With r2SCAN, we obtain for interstitial He in Lu4Pd2N [Fd-3m] a Δμ_tot of the cell upon incorporation of a single He atom of 0.00 Bohr magnetons.
Calculations on Ni14IrZn5N4 [P4/m] with r2SCAN (remark: the magnetic order is undecided) yield a magnetization M of 0.13 μB/atom.
With r2SCAN, we obtain for the orthorhombic-I HfO2(211) surface a surface energy of 1.37 J m-2.
With r2SCAN, we obtain for beta-ZnB4O7 a ρ_calc of 4.05 g/cm3, an energy above the lowest-energy combination of other phases of 22 meV per atom and a cohesive energy per atom of 6.26 eV per atom.
With r2SCAN, we obtain for Bi2Ba2O5 [Pbam, no. 55] an incompressibility of 71 GPa.
With r2SCAN, we obtain for Hf3PdGe3 [C2/m] a calculated E_gap of 0.00 eV.
With r2SCAN, we obtain for CdZr3C2Te [P3m1, no. 156] a ΔE_f of -0.80 eV per atom.
With r2SCAN, we obtain for the Ga2Zn7Pt7Ni2(331) surface [Cmmm, no. 65] (no spin) a surface energy of 1.35 J m-2.
Measurements on Ta2ZnO6 (Pbcn) find a band gap of 4.36 eV. With G0W0 with spin-orbit coupling, we obtain for Ta2ZnO6 [P-31m, no. 162] a calculated E_gap of 5.12 eV.
With r2SCAN+U, we obtain for Li2Al2VO5 [P-1] an average volume per atom of 8.5 A^3/atom.
Calculations on Nb3BiO9 [P2_1, no. 4] (no spin) with r2SCAN yield a ρ_calc of 6.17 g/cm3 and a cohesive energy per atom of 6.24 eV per atom.
With HSE06, we obtain for Sn2SeI2 [R-3m, no. 166] a calculated E_gap of 1.11 eV.
Calculations on BaCu2GeSe2S2 [P3121] with HSE06 yield a calculated E_g^dir of 2.04 eV, a calculated fundamental gap including spin–orbit effects of 2.00 eV, a ρ_calc of 4.91 g/cm3 and an energy above the lowest-energy combination of other phases of 9 meV per atom.
With the study of adsorption in BEEF-vdW (on RPBE's structures), we obtain for the (001) surface of Ti5C4O2 [C2/m] a BEEF-vdW ensemble uncertainty in the H adsorption energy of 0.11 eV.
Calculations on an interstitial N atom in Al3Ca [P6_3/mmc, no. 194] with r2SCAN yield a single-atom nitrogen binding energy in the host of 1.65 eV, a V(host + one N atom) − V(host) of 1.8 Å3 and a Δμ_tot of the cell upon incorporation of a single N atom of 0.00 Bohr magnetons.
Calculations on Nd3Si6N11 [P4bm, no. 100] with r2SCAN yield a high-frequency dielectric constant of 5.07, a frequency of the softest optical mode at the Brillouin-zone center of 80 1/cm and a max. Gamma-point phonon frequency (incl. LO/TO splitting) of 1189 1/cm.
Calculations on Ti2CaN3 [P-3m1, no. 164] with r2SCAN+rVV10 yield a ρ_calc of 4.61 g/cm3, an energy above the lowest-energy combination of other phases of 0 meV per atom, a cohesive energy per atom of 6.21 eV per atom and a D(E_F) of 0.28 per eV per atom.
As measured, Bi2YO4Cl (P4/mmm) has a volume of 16.46 Å³/atom (diffraction). With r2SCAN+rVV10, we obtain for Bi2YO4Cl [P4/mmm, no. 123] an average volume per atom of 16.4 A^3/atom.
Calculations on RuSn2SrBa3O10 [Cmc2_1, no. 36] with r2SCAN yield an average volume per atom of 15.6 A^3/atom.
With r2SCAN+rVV10, we obtain for PdSr4 [Cmmm, no. 65] a ΔE_f of -0.27 eV per atom.
With HSE06, we obtain for CuKCsPO4 [P2_12_12_1, no. 19] a calculated E_gap of 4.19 eV.
Calculations on IrZn2AgO4 [P-3m1, no. 164] with HSE06 yield a calculated E_gap of 1.18 eV.
Calculations on Hg4CdS5 [R3m] with HSE06+D3 yield a ΔE_f of -0.34 eV per atom.
With r2SCAN, we obtain for the RuNb3(100) surface [P4/mmm, no. 123] a surface energy of 2.43 J m-2.